Simulation summary

formula; symmetry; case; experiment; functional; remark; result
CuAu3; Pm-3m, no. 221; applied [110]–[001] shear of +2.4%; -; HSE06; without LO-TO splitting; top optical phonon 158 cm-1
PdLiKCl6; P312, no. 149; biaxial ε∥ = -2.4%, (11-20) plane; -; PBEsol; -; static permittivity 6.4
Cd2MgSSe2; Immm, no. 71; -; -; PET-MAD-S 1.6 (machine-learned potential); -; "shear modulus (Hill average) 35.72 GPa; Young's modulus (Hill average) 91.56 GPa; Poisson's ratio (Hill average) 0.282; longitudinal speed of sound in a polycrystal 4.538 km/s; transverse speed of sound in a polycrystal 2.502 km/s; elastic Debye temperature 299.5 K"
antiperovskite Li3SeH; -; -; -; r2SCANh; -; calculated smallest direct gap 5.445 eV
CdPtW; P4/nmm, no. 129; biaxial ε∥ = +1.5%, (001) plane; -; MACE-MPA-0 (machine-learned potential); -; volume 17.3 Å³/atom
AlScO3; R3c, no. 161; -; -; mBJ; -; hole mass (harmonic mean over directions) 1.364 m_e
Zr4C2SbS; P-6m2; -; -; HSE06; -; calculated band gap 0.00 eV
Al5N2P2Sb; R3m; +0.75% uniaxial strain along [11-20]; -; r2SCAN; -; "energy relative to the unstrained cell 0.113 meV/atom; uniaxial stress, positive in tension 0.335 GPa"
ordered Sc0.2Al0.4Ga0.4N; R3m, no. 160; -; -; PBEsol; -; bulk modulus 180 GPa
ZnMg2Te3; Cmc21, no. 36; -; -; PET-OMat-S+D3(BJ) (machine-learned potential); -; energy of formation -0.66 eV/atom
Sc2AsPO6; R3m; -; -; RPA@r2SCAN; -; energy of formation -2.66 eV/atom
AuV; P4/nmm, no. 129; -; -; PET-OMat-S (machine-learned potential); -; lowest optical phonon at the zone centre (negative if imaginary) 68.64 cm⁻¹
InHOSe; P21/m, no. 11; -; -; LDA; -; calculated band gap 0.64 eV
ordered Mg0.75Hg0.25Te; P-43m, no. 215; ε_[001] = +3%, uniaxial; -; HSE06; -; calculated band gap 1.89 eV
L12 Pt3Sn; Pm-3m; -2% biaxial strain in the (001) plane; unstrained Pt3Sn (Pm-3m): volume 16.00 Å³/atom (diffraction); MS0; -; volume 15.5 Å³/atom
ZrHfGeN; P-6m2, no. 187; at the lattice parameters of HfZrSnN; -; PBEsol; -; density of states within about 0.2 eV of the Fermi level 0.391 states/eV per atom
Ti6Zn2AlIn3; I4mm; -; -; HSE06; -; energy of formation -0.22 eV/atom
Ca2SnO4; Pbam; -; -; r2SCAN; -; longest distance from Ca to its first shell of neighbours 2.773 Å
KCs2Cl3; P-3m1, no. 164; at the lattice parameters of Cs2KBr3; -; HSE06; -; calculated band gap 5.77 eV
Ra2Mg4Se3S3; C2; -; -; PET-MAD-S 1.6 (machine-learned potential); -; "transverse speed of sound in a polycrystal 2.477 km/s; elastic Debye temperature 277.2 K"
ordered Ta1.5Nb0.5W; P4/mmm, no. 123; -; -; PBEsol; -; bulk modulus 232 GPa
SnPbSr2O6; P21/c, no. 14; external pressure of 4 GPa; -; PBEsol; without LO-TO splitting; top optical phonon 671 cm-1
Ni3Mg2Si Laves phase; -; -; -; RPA@r2SCAN; -; energy of formation -0.42 eV/atom
ordered Sc0.5Al0.5N; R-3m, no. 166; -; -; TASK; -; calculated band gap 1.55 eV
ordered Ca2Mg0.5Zn0.5O3; C2/m, no. 12; -; -; BEEF-vdW; -; energy of formation -2.68 eV/atom
NiCoMg4O6; C2/m, no. 12; -; -; PBEsol; -; "shear modulus (Hill average) 101.4 GPa; Young's modulus (Hill average) 255.1 GPa; highest zone-centre vibration of the computed cell 610.6 cm⁻¹; largest spin moment on one atom 2.535 μB; energy of mixing from Mg2NiO3 and Mg2CoO3 in the P-3m1 structure 10.60 meV/atom; Poisson's ratio (Hill average) 0.257"
SnBaF6; R-3m, no. 166; ε_[11-20] = -1%, uniaxial; -; HSE06; -; volume 15.4 Å³/atom
Ba2Se3; Cmc21, no. 36; -; -; r2SCAN; -; "lattice constant a 8.597 Å; lattice constant b 9.165 Å; lattice constant c 8.496 Å; density 5.076 g/cm³; mean distance to the nearest neighbour 2.922 Å; mean distance from Se to its nearest neighbour 2.740 Å"
TiSn4S4Se6; P3m1, no. 156; biaxial ε∥ = +1.5%, (0001) plane; -; HISS; -; calculated smallest direct gap 1.571 eV
Ta2ZnAl; Amm2; -; -; r2SCAN; -; volume 16.2 Å³/atom
CuCs3FrBr3; Amm2, no. 38; -; -; vdW-DF2; -; mean electron mass 0.57 m_e
Al2GaInN3Sb; Pm, no. 6; -; -; PBEsol; without LO-TO splitting; top optical phonon 789 cm-1